Simulation summary

With PBEsol, we obtain for HfSn3S7Se (space group R3m) a mean electron mass of 0.41 m_e.
Calculations on NbHf₄N₄ (space group I4/m) with r2SCAN+SOC yield a volume of 12.5 Å³/atom.
Calculations on C₆H₃F₅O₃Se (space group P1̄) (at 1 GPa) with r2SCAN+D3(BJ) (remark: without LO-TO splitting) yield a top optical phonon of 3391 cm-1.
With LDA, we obtain for Nb₂Zr₂Ge₃ (space group C2/m) (+2.25% biaxial strain in the (001) plane, other dimensions held) a density of states within about 0.2 eV of the Fermi level of 0.463 states/eV per atom.
With r2SCAN+D3(BJ), we obtain for Mo₃WS₄Se₂Te₂ (space group P3m1) a lattice constant a of 3.284 Å, a lattice constant c of 51.92 Å, a density of 6.937 g/cm³ and a mean distance to the nearest neighbour of 2.502 Å.
With r2SCAN+D3(BJ), we obtain for HfTiS3Se (space group Pm) a bulk modulus of 40 GPa.
With r²SCAN, we obtain for a sheet of TaS₂ a mean distance to the nearest neighbour of 2.471 Å, a height between the outermost atoms of 3.023 Å, a lattice constant a of 3.386 Å and a mean distance from the Ta site to its 6 nearest neighbours of 2.471 Å.
Calculations on MoP2 (space group Cmc21) (at 3 GPa) with r²SCAN yield a lattice constant a of 3.143 Å, a lattice constant b of 11.15 Å, a lattice constant c of 4.972 Å, a density of 6.019 g/cm³, a mean distance to the nearest neighbour of 2.258 Å and a shortest distance from Mo to its first shell of neighbours of 2.471 Å. When MoP2 (Cmc21) is measured, a = 3.13, b = 11.12 Å (single crystal, single-crystal X-ray diffraction, on the paper's own axes).
With MS-PBEl, we obtain for Hf₂P₃ (space group Cmcm) a volume of 17.8 Å³/atom.
Calculations on ZrNi2In5 (space group I4/mmm) (+0.5% biaxial strain in the (001) plane) with PBEsol+DMFT yield a largest lasting moment of a d shell in the paramagnet of 0.040 μB, a largest instantaneous moment of a d shell of 0.932 μB and a mass enhancement of the quasiparticles of 1.124.
With rev-vdW-DF2, we obtain for MoHgF₆ (space group Fm3̄m) (remark: doubtful) a density of 2.429 g/cm³, a mean distance to the nearest neighbour of 2.037 Å and a lattice constant a of 10.39 Å.
Calculations on NiSbSn (space group R3̄m) (-0.5% biaxial strain in the (0001) plane) with PET-OMAD-S (machine-learned potential) yield an energy relative to the unstrained cell of 0.203 meV/atom and a mean in-plane stress, positive in tension of -0.323 GPa.
Calculations on Fe₂NbSi (space group Fm3̄m) with r²SCAN yield a reflectance at 589 nm of 53.56 %, a refractive index at 589 nm of 5.982, an extinction coefficient at 589 nm of 1.665, a refractive index at 193 nm of 1.734 and an extinction coefficient at 193 nm of 2.335.
With LDA, we obtain for Co6Ga5Ge (space group Cmmm) (spins ferromagnetic) (remark: doubtful: it includes the strain energy of another functional's geometry) an energy of formation of -0.30 eV/atom.
With LDA, we obtain for CdHgS2 (space group P4/mmm) an elastic Debye temperature of 264.4 K.
Calculations on Al₂RhRu₂Ti (space group P4mm) with SG4 yield a volume of 13.5 Å³/atom.